{"formula": "Si (silicon)", "measured": "shear modulus = 65 GPa, Young's modulus = 165 GPa (single crystal, whisker), C11 = 166 GPa (single crystal, 300 K), C12 = 65.23 GPa (single crystal, 298 K), C44 = 80 GPa (cubic, single crystal, 298 K, adiabatic)", "xc": "GGA-PBEsol", "Hill-averaged shear modulus GH [GPa]": 61.83, "E_Hill [GPa]": 152.1, "elastic constant C11 [GPa]": 156.8, "elastic constant C12 [GPa]": 62.36, "elastic constant C44 [GPa]": 74.09}
{"formula": "HfSnSi2O8", "sg": "I-4m2", "xc": "SevenNet-0 (machine-learned potential)", "Hill-averaged shear modulus GH [GPa]": 91.30, "E_Hill [GPa]": 238.1, "elastic constant C11 [GPa]": 359.3, "elastic constant C12 [GPa]": 64.86, "elastic constant C13 [GPa]": 142.2, "elastic constant C33 [GPa]": 438.0}
{"formula": "In3PAs2", "sg": "P63mc", "xc": "PET-OMat-S+D3(BJ) (machine-learned potential)", "Hill-averaged shear modulus GH [GPa]": 26.18, "E_Hill [GPa]": 67.87, "elastic constant C11 [GPa]": 92.02, "elastic constant C12 [GPa]": 41.68, "elastic constant C13 [GPa]": 30.55, "elastic constant C33 [GPa]": 110.5}
{"formula": "Pt (platinum)", "measured": "shear modulus = 61 GPa (fcc, commercial purity), Young's modulus = 171 GPa (face-centered cubic), C11 = 346.7 GPa (fcc, 298 K), C12 = 245.8 GPa (single crystal, 300 K, inelastic X-ray scattering), C44 = 76.5 GPa (fcc)", "xc": "MACE-MPA-0 (machine-learned potential)", "Hill-averaged shear modulus GH [GPa]": 49.09, "E_Hill [GPa]": 138.2, "elastic constant C11 [GPa]": 292.8, "elastic constant C12 [GPa]": 228.8, "elastic constant C44 [GPa]": 65.45}
{"formula": "orthorhombic gallium aluminum phosphide (Ga₂AlP₃)", "sg": "Imm2", "xc": "PET-OMat-S (machine-learned potential)", "Hill-averaged shear modulus GH [GPa]": 48.82, "E_Hill [GPa]": 121.0}
{"formula": "rhombohedral Ga₂Al₃N₄As", "sg": "R3m", "xc": "PET-OMAD-S (machine-learned potential)", "Hill-averaged shear modulus GH [GPa]": 59.53, "E_Hill [GPa]": 156.7, "elastic constant C11 [GPa]": 217.7, "elastic constant C12 [GPa]": 79.45, "elastic constant C13 [GPa]": 107.8, "elastic constant C33 [GPa]": 272.8}
{"formula": "cubic ZrO2", "sg": "Fm-3m", "measured": "Young's modulus = 200 GPa (cubic, ceramic, 293 K), C11 = 410 GPa (cubic, single crystal), C12 = 110 GPa (cubic, single crystal), C44 = 60 GPa (cubic, single crystal, Y2O3-stabilised, 4-20 wt% Y2O3), Poisson's ratio = 0.32 (cubic, ceramic, cubic form); ZrO2 (monoclinic, P21/c): shear modulus = 97 GPa (polycrystal, extrapolated to zero porosity)", "xc": "PET-OMat-S (machine-learned potential)", "Hill-averaged shear modulus GH [GPa]": 104.5, "E_Hill [GPa]": 273.1, "elastic constant C11 [GPa]": 519.0, "elastic constant C12 [GPa]": 93.87, "elastic constant C44 [GPa]": 62.14, "VRH Poisson's ratio": 0.307}
{"formula": "cubic TlCl (thallium chloride)", "sg": "Fm3̄m", "measured": "TlCl (CsCl type, Pm-3m): shear modulus = 9.43 GPa (298 K, Hill average from single-crystal constants, ultrasonic pulse); TlCl (Pm-3m): Young's modulus = 25 GPa", "xc": "GGA-PBEsol", "Hill-averaged shear modulus GH [GPa]": 7.89, "E_Hill [GPa]": 21.29, "elastic constant C11 [GPa]": 51.59, "elastic constant C12 [GPa]": 9.57, "elastic constant C44 [GPa]": 3.51}
{"formula": "Ge6TeS2Se3", "sg": "Cm", "xc": "PET-OMAD-S (machine-learned potential)", "Hill-averaged shear modulus GH [GPa]": 14.48, "E_Hill [GPa]": 37.51, "VRH Poisson's ratio": 0.296, "polycrystalline longitudinal sound velocity [km s⁻¹]": 3.116, "aggregate shear-wave velocity VS [km s⁻¹]": 1.679, "Debye temperature from elastic wave velocities [K]": 195.4}
{"formula": "B1 chromium nitride", "measured": "Young's modulus = 400 GPa (298 K); CrN (Fm-3m): C11 = 540 GPa (film, X-ray diffraction strain analysis of a polycrystalline coating), Poisson's ratio = 0.22 (film)", "xc": "PET-OMat-S (machine-learned potential)", "remark": "not the ground state", "Hill-averaged shear modulus GH [GPa]": 136.0, "E_Hill [GPa]": 332.9, "elastic constant C11 [GPa]": 452.9, "elastic constant C12 [GPa]": 74.38, "elastic constant C44 [GPa]": 108.8, "VRH Poisson's ratio": 0.223}
{"formula": "orthorhombic Pd₂Si (palladium silicide)", "sg": "Pnnm", "measured": "Pd2Si (P-62m): Debye temperature = 337 K (calorimetric, low-temperature specific heat)", "xc": "PET-MAD-S 1.6 (machine-learned potential)", "Hill-averaged shear modulus GH [GPa]": 33.32, "E_Hill [GPa]": 92.14, "VRH Poisson's ratio": 0.383, "polycrystalline longitudinal sound velocity [km s⁻¹]": 4.420, "aggregate shear-wave velocity VS [km s⁻¹]": 1.925, "Debye temperature from elastic wave velocities [K]": 263.4}
{"formula": "tetragonal lithium magnesium fluoride (LiMgF₂)", "sg": "P4/mmm", "case": "at 10 GPa", "xc": "PET-OMAD-S (machine-learned potential)", "Hill-averaged shear modulus GH [GPa]": 24.53, "E_Hill [GPa]": 66.93, "elastic constant C11 [GPa]": 204.6, "elastic constant C12 [GPa]": 80.59, "elastic constant C13 [GPa]": 40.40, "elastic constant C33 [GPa]": 88.94}
{"formula": "trigonal In₄Te₂SeS", "sg": "P3m1", "xc": "SevenNet-l3i5+D3(BJ) (machine-learned potential)", "Hill-averaged shear modulus GH [GPa]": 9.91, "E_Hill [GPa]": 26.57, "elastic constant C11 [GPa]": 50.16, "elastic constant C12 [GPa]": 25.63, "elastic constant C13 [GPa]": 17.67, "elastic constant C33 [GPa]": 34.65}
{"formula": "AlB2-type TiB2", "sg": "P6/mmm", "measured": "shear modulus = 263 GPa, Young's modulus = 530 GPa (ceramic, 298 K, approximate, sonic velocity), C11 = 690 GPa (single crystal), C12 = 48.98 GPa (single crystal, 300 K), C13 = 99 GPa (hexagonal), C33 = 440 GPa (single crystal)", "xc": "PET-OMat-S (machine-learned potential)", "Hill-averaged shear modulus GH [GPa]": 247.1, "E_Hill [GPa]": 556.4, "elastic constant C11 [GPa]": 631.6, "elastic constant C12 [GPa]": 76.52, "elastic constant C13 [GPa]": 98.97, "elastic constant C33 [GPa]": 442.1}
{"formula": "WMoSe4", "sg": "P-6m2", "xc": "optB88-vdW", "Hill-averaged shear modulus GH [GPa]": 29.92, "E_Hill [GPa]": 74.17, "elastic constant C11 [GPa]": 171.2, "elastic constant C12 [GPa]": 41.33, "elastic constant C13 [GPa]": 11.96}
{"formula": "rhombohedral Cu₃Rh intermetallic", "sg": "R3̄m", "xc": "MACE-MPA-0 (machine-learned potential)", "Hill-averaged shear modulus GH [GPa]": 62.62, "E_Hill [GPa]": 165.1, "elastic constant C11 [GPa]": 258.4, "elastic constant C12 [GPa]": 114.5, "elastic constant C13 [GPa]": 89.29, "elastic constant C33 [GPa]": 261.8}